Calculated properties

cubic AsNa3Se3 (No. 198) | r²SCAN+rVV10 | V/N 24.4 Å3/atom
orthorhombic Ga5Pd2Sc5 (No. 71) | r²SCAN | V/N 18.3 Å3/atom
BaPd3Tl2 (P6mm) | r²SCAN | V/N 22.8 Å3/atom
monoclinic Cu2Mn3O8 (No. 12) | r²SCAN+U | V/N 10.1 Å3/atom [expt.: volume 10.04 Å³/atom (diffraction)]
tetragonal Mg7Ni16O32Sr (No. 121) | r²SCAN+U | V/N 10.2 Å3/atom
monoclinic PtRh2Sn4 (No. 12) | r²SCAN | V/N 20.1 Å3/atom
monoclinic ordered Ba0.75Ca0.25CrP2O8 (No. 5) | r²SCAN+U | V/N 12.9 Å3/atom
monoclinic GaO3Sc (No. 12) | HSEsol | V/N 11.5 Å3/atom
orthorhombic AlO4Sb (No. 65) | r²SCAN | V/N 10.2 Å3/atom
monoclinic MoO40S7Sn8 (No. 5) | r²SCANh | V/N 13.4 Å3/atom
monoclinic BaO8V4 (No. 12) | r²SCAN+U | V/N 14.6 Å3/atom
monoclinic AsInSe (No. 12) | r²SCAN+rVV10 | V/N 26.9 Å3/atom
tetragonal Ac2SnTe (No. 123) | r²SCAN | V/N 39.1 Å3/atom
triclinic ordered CuIn0.5Al0.5Te1.875Se0.125 (No. 1) | HSEsol | V/N 27.7 Å3/atom
tetragonal GeHoNb (No. 129) | r²SCAN | V/N 20.9 Å3/atom
monoclinic O9ScV3 (No. 11) | HSE06 | V/N 11.5 Å3/atom